triclinic Al3PAsSb [P1] was studied in DFT (r2SCAN), where its calculated largest spacing between adjacent energy levels near the Fermi level equals 1.013 eV and its calculated energy of the lowest unoccupied state relative to the highest occupied state equals 1.013 eV.
Within DFT (r2SCAN), monoclinic Hf3PTe3 [P2_1/m] is found to have a DOS within ~0.4 eV of E_F of 0.349 states/eV per atom.
Within DFT (LDA), a nanosheet of monoclinic MgPbBr4 [P2/m] (layer number N = 1) is found to have an ionization potential of 6.83 eV.
The (001) surface of gamma-LiFeO2 [I4_1/amd] (4.1 Å thick layer) was studied in DFT (r2SCAN), where its avg. NN distance r_NN equals 2.018 Å, its film thickness measured between the outermost atomic centers equals 2.324 Å and its smallest interatomic separation equals 1.995 Å.
Within DFT (r2SCAN), a substitutional Cl impurity at the S site (site 3 of 4) in monoclinic ordered Hg0.4Zn0.6S0.8Se0.2 [Cm] (on 1 of 20 sublattice sites) is found to have a unit cell dimension a of 13.30 Å, a unit cell dimension b of 3.968 Å, a lattice parameter c of 9.882 Å, an average nearest-neighbor distance at the 4-coordinate dopant site of 2.744 Å and a relative variation of the volume per atom of 1.251 %.
tetragonal ordered SrZr0.5Ti0.5O3 [I4/m] was studied in DFT (r2SCAN), where its volume equals 13.0 Å3/atom.
Within DFT-PBEsol, orthorhombic Rb2PdO2 [Immm] (remark: without LO-TO splitting) is found to have a top zone-centre optical mode of 502 cm-1.
Within DFT (r2SCAN), a substitutional Fe impurity at the W site (next to 4 Mo and 4 W) in tetragonal TaW3Mo2 [P4/mmm] (on 1 of 12 sublattice sites) is found to have a DOS within ~0.4 eV of E_F of 0.482 states/eV per atom, a spin polarization P close to the Fermi level of 10.35 %, a total spin magnetic moment of the cell of 2.261 μB and a largest local magnetic moment (spin contribution) of 2.673 μB.
In the lab, Ti2N (I41/amd) shows a = 4.149, c = 8.786 Å (δ). In the lab, Ti2N (P42/mnm) shows a density of 4.91 g/cm³ (X-ray density). delta′-Ti2N was studied in DFT (r2SCAN), where its unit cell dimension a equals 4.129 Å, its lattice parameter c equals 8.853 Å, its ρ equals 4.830 g/cm³, its avg. NN distance r_NN equals 2.047 Å and its smallest interatomic separation equals 2.047 Å.
Within r2SCAN+rVV10, a substitutional Cu impurity at the Ge site (site 2 of 3) in monoclinic ordered Sn0.25Ge0.75Te [Pm] (on 1 of 12 sublattice sites) is found to have a unit cell dimension a of 7.283 Å, a unit cell dimension b of 4.223 Å, a lattice parameter c of 7.767 Å, an average nearest-neighbor distance at the 3-coordinate dopant site of 2.538 Å and a relative variation of the volume per atom of -0.863 %.
Within DFT (r2SCAN), the (100) surface of monoclinic ordered Ga0.6Al0.4P [C2] (4.3 Å thick layer) is found to have a γ_surf of 1.55 J/m^2.
orthorhombic Rb2KOCl [Cmcm] was studied in hybrid DFT (HSE06), where its calculated VBM–CBM gap equals 2.35 eV.
In experiments on Y3TaO7 (C2221), the volume is 13.17 Å³/atom (diffraction). weberite-type Y3TaO7 [C222_1] was studied in DFT (r2SCAN), where its volume equals 13.3 Å3/atom.
orthorhombic CsRbAs3 [Fmmm] was studied in DFT (LDA) (remark: doubtful: the gap is so narrow that the bands may be inverted), where its electron band mass equals 0.45 m₀.
Within DFT (r2SCAN), a substitutional Ge impurity at the P site (site 1 of 2) in monoclinic Al2NP [Cm] (on 1 of 8 sublattice sites) is found to have a unit cell dimension a of 11.49 Å, a unit cell dimension b of 3.403 Å, a lattice parameter c of 6.140 Å, an average nearest-neighbor distance at the 4-coordinate dopant site of 2.398 Å and a relative variation of the volume per atom of 0.375 %.
A neutral Zr vacancy (site 3 of 3) in trigonal ordered Hf0.25Zr0.75P [P3m1] (32-atom supercell, referenced to the pure elements) was studied in DFT (r2SCAN), where its formation energy equals 4.03 eV.
In experiments on Rb2PdI6 (Fm-3m), the volume is 38.87 Å³/atom (diffraction). Within DFT-PBEsol, tetragonal Rb2PdI6 [I4/m] (remark: doubtful: it relaxed to a cell whose proportions differ from the given one's by over 8%) is found to have a volume of 37.2 Å3/atom.
Within PBEsol+DMFT, a substitutional B impurity at the C site (next to 1 Mo and 1 W) in monoclinic La2WMoC3 [Cm] (doped with 16.7% boron) is found to have a max. long-lived d moment (PM state) of 0.096 μB and a maximum short-time (τ = 0) d-shell moment of 1.742 μB.
Within MS-B86bl, Al2TeSe4 [I4/m] (remark: doubtful) is found to have an electron band mass of 0.68 m₀.
Ba2SnGeO6 [P21] was studied in DFT-PBEsol, where its volume equals 17.4 Å3/atom.
Au substituting for Pd in Ca3PdAg2 [P4/mmm] (1 in 4) was studied in N12, where its DOS within ~0.4 eV of E_F equals 0.581 states/eV per atom.
Within DFT (r2SCAN), a substitutional Rh impurity at the W site in hexagonal WAl5 [P6_322] (on 1 of 8 sublattice sites) is found to have a unit cell dimension a of 4.862 Å, a lattice parameter c of 8.831 Å, an average nearest-neighbor distance at the 12-coordinate dopant site of 2.775 Å and a relative variation of the volume per atom of -0.273 %.
Within r2SCAN+SOC, the (10-10) surface of hexagonal Pd6SnSb2 [P-62m] (19.3 Å thick layer) is found to have an E_vac − E_F of 4.63 eV.
Within DFT-PBEsol, rhombohedral Lu3TeSe2H3 [R32] is found to have a direction-averaged hole mass m_h (harmonic mean) of 0.151 m₀, a Hill shear modulus of 68.61 GPa, a polycrystalline Young's modulus (Hill) of 163.6 GPa, a maximum zone-centre phonon frequency ω_max of the modelled cell of 1126 cm-1, an enthalpy of mixing ΔH_mix from the P-6m2 end members LuTeH and LuSeH of 25.43 meV atom⁻¹ and a Voigt-Reuss-Hill Poisson ratio ν_VRH of 0.192.